Simulation summary

orthorhombic ZnGeN$_2$, +1.5% biaxial strain parallel to (001) by B3PW91 -> theoretical min. direct gap 3.447 eV [observed: unstrained ZnGeN2 (Pna21): band gap = 3.4 eV (direct)]
Hf2RuCu (Fm-3m) by PBEsol -> ΔH$_f$ -0.38 eV/atom
tetragonal scheelite BiVO$_4$ (I4$_1$/a), uniaxial [001] strain of +2% by r2SCAN -> cell volume per atom 12.8 Å3/atom [observed: unstrained BiVO4 (Pbcn): volume = 13.44 Å³/atom (diffraction)]
tetragonal PtO by r2SCAN -> C44 40.55 GPa, Poisson's ratio from the Hill-averaged bulk and shear moduli 0.406, v$_L$ (polycrystal) 4.468 km/s, polycrystalline shear wave velocity 1.781 km/s, θ$_D$ from the mean sound velocity 255.7 K
VSe (P63/mmc), -2.4% biaxial strain in the (0001) plane by PBEsol (remark: not the ground state) -> cell volume per atom 16.2 Å3/atom [observed: unstrained VSe (P63/mmc): volume = 16.59 Å³/atom (diffraction)]
ScGaZnO$_4$ (R3m), -0.75% biaxial strain parallel to (0001) by PBEsol (remark: without LO-TO splitting) -> top zone-centre optical mode 648 cm^-1
Cs2ZnCl4 (I4/mmm) by PET-OMat-S (machine-learned potential) -> C44 4.04 GPa, Poisson's ratio from the Hill-averaged bulk and shear moduli 0.298, v$_L$ (polycrystal) 2.580 km/s, polycrystalline shear wave velocity 1.384 km/s, θ$_D$ from the mean sound velocity 144.0 K
ZrTi$_2$GeO$_8$ (I$\bar{4}$) by r2SCAN -> theoretical min. direct gap 2.793 eV
Y$_3$ZnGa$_3$Ge$_2$ (P$\bar{6}$2m) by r2SCAN -> electron-phonon resistivity at 300 K 56.1 μΩ-cm
Sc$_2$SbBi (P6$_3$/mmc), +1% biaxial strain parallel to (0001) by r2SCAN -> length of lattice vector a 4.252 Å, c 13.70 Å, density ρ 6.513 g/cm^3, average nearest-neighbor distance ⟨d$_{NN}$⟩ 2.972 Å, minimum distance from Sb to its nearest neighbors 2.951 Å, longest Sb–neighbour distance in the first coordination sphere 2.951 Å
K$_4$AuICl$_2$ (P2/m) by r2SCAN+SOC -> cell volume per atom 35.8 Å3/atom
Bi$_2$InO$_4$F (C2/m) by LDA (remark: doubtful: it includes the strain energy of another functional's geometry) -> ΔH$_f$ -1.84 eV/atom